Calculated properties

Q: What does MACE-MPA-0+D3(BJ) (machine-learned potential) give for antiperovskite Ca3SnO (Pm-3m) (-1.5% biaxial strain in the (001) plane) (remark: without LO-TO splitting)?
A: The highest-frequency Γ mode without LO–TO splitting is 313 cm-1.

Q: What does PET-OMat-S (machine-learned potential) give for MnFePd3Ni3 (P-4m2) (remark: without LO-TO splitting)?
A: The highest-frequency Γ mode without LO–TO splitting is 251 cm-1.

Task: estimate the PET-OMAD-S (machine-learned potential) result for rhombohedral LiSbS3 (R3c, rhombohedral) (remark: without LO-TO splitting).
Answer: highest-frequency Γ mode without LO–TO splitting 337 cm-1

Q: What does PET-OMat-S+D3(BJ) (machine-learned potential) give for tetragonal Cs2SnZnBr6 (I4/m, tetragonal) (remark: without LO-TO splitting)?
A: The highest-frequency Γ mode without LO–TO splitting is 169 cm-1.

Task: estimate the PBEsol result for B2 TiAl (Pm-3m, cubic) (remark: without LO-TO splitting).
Answer: highest-frequency Γ mode without LO–TO splitting 323 cm-1

Q: What does PET-OMat-S (machine-learned potential) give for rhombohedral Ni4AgCuSn2 (R3m, rhombohedral) (remark: without LO-TO splitting)?
A: The highest-frequency Γ mode without LO–TO splitting is 214 cm-1.

Task: estimate the r²SCAN result for cubic SnSi7 (P-43m, cubic) (+1% uniaxial strain along [110]) (remark: without LO-TO splitting).
Answer: highest-frequency Γ mode without LO–TO splitting 486 cm-1

Task: estimate the MACE-MPA-0 (machine-learned potential) result for rutile (TiO2) (-1% uniaxial strain along [001]) (remark: without LO-TO splitting).
Answer: highest-frequency Γ mode without LO–TO splitting 761 cm-1
As measured, unstrained TiO2 (rutile, P42/mnm) has a highest zone-centre phonon of 826 cm⁻¹ (Raman).